compound & symmetry & case & method & bandwidth of each component of the Ce³⁺ emission doublet at 300 K [meV] \\
\hline
Ca$_{2}$(PF$_{6}$)$_{2}$ClF & P-1, triclinic & site: Ca2 & a calculation of Ce³⁺'s light (PBEsol ΔSCF and a learned potential's force constants) & 201 \\